Q: What does DFT (r2SCAN) give for a (110) slab of Ta2MoMn intermetallic [P4/mmm, tetragonal] (8.8 Å thin film)?
A: The mean nearest-neighbour (NN) spacing is 2.599 Å, the z_max − z_min of the slab's atomic positions is 6.752 Å and the separation of the closest pair of atoms is 2.497 Å.

Task: estimate the DFT-PBEsol result for Ti2Al5 intermetallic [C2/m, monoclinic].
Answer: average volume per atom 16.2 Å^3/atom

Task: estimate the DFT (r2SCAN) result for neutral antisite antimony on the indium sublattice in InAl3P2Sb2 [P3m1, trigonal] (calculated in a cell of 32 atoms).
Answer: average outward displacement of the defect's nearest neighbors 0.128 Å and max. displacement of host atoms 0.147 Å

Q: What does DFT (r2SCAN) give for VFe2Pd6 intermetallic [Fmmm, orthorhombic] (remark: doubtful)?
A: The density of states within about 0.2 eV of the Fermi energy is 0.678 states/eV per atom, the DOS spin polarization near E_F is -53.37 % and the highest spin moment of any atom is 3.325 Bohr magnetons.

Q: What does DFT-PBEsol give for the rubidium iron molybdate(10-10) surface [P-3, trigonal] (4.9 Å thin film) (remark: not the ground state)?
A: The CBM depth below vacuum is 6.25 eV.

Q: What does DFT (r2SCAN) give for H3CuZnO3Cl [P21/m, monoclinic]?
A: The a is 5.497 Å, the cell length b is 6.363 Å and the lattice constant c is 5.742 Å.
When it is measured, a = 5.688, b = 6.391, c = 5.525 Å (single crystal, single-crystal X-ray diffraction, on the paper's own axes).

Q: What does hybrid DFT (HSE06) give for a scandium-for-platinum substitution (site 2 of 3) in platinum(II) sulfide [P42/m, tetragonal] (1 out of 16)?
A: The computed width of the largest electronic gap close to E_F is 1.071 eV and the computed ε(lowest unoccupied) − ε(highest occupied) is 0.000 eV.
When undoped PtS (P42/mmc) is measured, the optical gap is 0.8 eV (300 K, direct).

Q: What does DFT-PBEsol give for the Sc2SbSe(100) surface [Pnma, orthorhombic] (13.5 Å thin film)?
A: The computed band gap is 0.00 eV.